{"formula": "AlBN2", "sg": "Cm", "case": "(010) surface, 8.2 Å thick", "xc": "SevenNet-0 (machine-learned potential)", "surface energy [J m⁻²]": 1.3}
{"formula": "Ga2B2SbP3", "sg": "Fmm2", "xc": "PET-OMat-S (machine-learned potential)", "modulus of rigidity (Hill average) [GPa]": 57.48, "Young's modulus (Voigt–Reuss–Hill average) [GPa]": 143.5, "highest Γ-point phonon frequency of the simulation cell [cm^-1]": 635.3, "excess enthalpy over a mechanical mixture of P-4m2 GaBP2 and P-4m2 GaBSb2 [meV/atom]": 46.64, "VRH Poisson's ratio": 0.249, "Vickers hardness (empirical model) [GPa]": 8.680}
{"formula": "Mn2GaAl2Ge", "sg": "P4mm", "case": "neutral vacant manganese site, supercell of 24 atoms", "xc": "PBE", "electronic DOS in a window of about ±0.4 eV centered on the Fermi energy [states/eV per atom]": 0.467, "spin polarization near EF [%]": -11.93, "net spin magnetic moment per cell [μ_B]": 14.15, "largest atomic spin magnetic moment [μ_B]": 2.217}
{"formula": "AgGaS2", "case": "(110) surface slab, around 8 Å in thickness, indices relative to the ordered structure's axes, outermost S exchanged for O", "xc": "PBE", "ionization energy [eV]": 5.6}
{"formula": "rutile VO2", "sg": "P42/mnm", "xc": "LDA", "cell volume per atom [A^3/atom]": 9, "experiment": "volume = 9.77 Å³/atom (diffraction)"}
{"formula": "Ga8Se5TeS2", "case": "freestanding sheet", "xc": "HSE06@PBE", "remark": "doubtful", "ionization energy [eV]": 5.9}
{"formula": "3C-SiC", "sg": "F-43m", "case": "(110) surface, H-capped slab of thickness 12.3 Å", "xc": "PET-MAD-S 1.6+D3(BJ) (machine-learned potential)", "surface energy referenced to the bulk and molecular H2 [J m⁻²]": 0.283}
{"formula": "W", "case": "(110) surface slab, ≈11 Å thick, W → Au substitution at the outermost W sites", "xc": "RPBE", "E_vac − EF [eV]": 4.8}
{"formula": "CrB-type NiB", "case": "(001) surface, 6.0 Å thick", "xc": "PET-OMat-S (machine-learned potential)", "surface energy [J m⁻²]": 2.4}
{"formula": "Cd2AsPO6", "case": "freestanding sheet", "xc": "PBE+SOC", "remark": "doubtful", "electron affinity χ [eV]": 6.1}
{"formula": "Hf2CoNi3Si4", "sg": "C222", "xc": "r2SCAN", "electronic DOS in a window of about ±0.4 eV centered on the Fermi energy [states/eV per atom]": 0.435, "spin polarization near EF [%]": -0.91, "largest atomic spin magnetic moment [μ_B]": 0.976}
{"formula": "ScBi3Sb4Se4Te8", "case": "freestanding sheet", "xc": "PBE", "formation energy from the elements [eV per atom]": -0.4}
{"formula": "W3Se5S", "case": "sheet", "xc": "PBEsol", "⟨dNN⟩ [Å]": 2.468, "vertical height h between the lowest and highest atoms [Å]": 3.398, "unit cell dimension a [Å]": 5.629, "mean bond length at the Se site for 3-fold coordination [Å]": 2.526, "mean bond length at the S site for 3-fold coordination [Å]": 2.395}
{"formula": "SrCaF4", "sg": "P4/mmm", "xc": "LDA", "cell volume per atom [A^3/atom]": 14}
{"formula": "ZnGaPS", "sg": "R3m", "case": "(11-20) surface, 3.8 Å thick", "xc": "PBEsol", "calculated VBM–CBM gap [eV]": 2.5}
{"formula": "2H-CuGaO2", "case": "(11-20) surface, 4.5 Å thick", "xc": "HSEsol", "calculated direct gap Eg,dir [eV]": 2.020, "experiment": "CuGaO2 (Pna21): optical gap = 1.47 eV (at an unstated temperature, by diffuse reflectance, on a powder)"}